Calculated properties

Experimentally, AlAs (zincblende, F-43m) has a bulk modulus of 77 GPa. According to PET-OMat-S (machine-learned potential), rock-salt AlAs in Fm-3m has an incompressibility of 74 GPa.
According to PET-MAD-S 1.6 (machine-learned potential), YSc2Al3N6 in P2/m has an incompressibility of 177 GPa.
At the PBEsol level, MgGeN2 in R3m shows an incompressibility of 138 GPa.
According to MACE-MPA-0 (machine-learned potential), Al8C4S3O in R3m has an incompressibility of 89 GPa.
According to MACE-MPA-0 (machine-learned potential), AlIn3Sb2As2 in Cmm2 has an incompressibility of 48 GPa.
According to SevenNet-0+D3(BJ) (machine-learned potential), La3GdPt4Bi4 in P-43m has an incompressibility of 86 GPa.
At the EAM (force field) level, AlAg in P4/mmm shows an incompressibility of 105 GPa.
Measurements on BiSbSe2Te (alloy, R-3m) find a bulk modulus of 46.5 GPa (high-pressure X-ray diffraction). According to MACE-MPA-0+D3(BJ) (machine-learned potential), BiSbSe2Te in R3m has an incompressibility of 37 GPa.
At the r2SCAN+rVV10 level, ZrSnO4 in P21/c shows an incompressibility of 242 GPa.
At the PBEsol level, Al3GaAs3Sb in Pm shows an incompressibility of 66 GPa.
According to MEAM (force field), Co3Pd2 in C2/m has an incompressibility of 279 GPa.
According to SevenNet-l3i5 (machine-learned potential), In5P4As in R3m has an incompressibility of 59 GPa.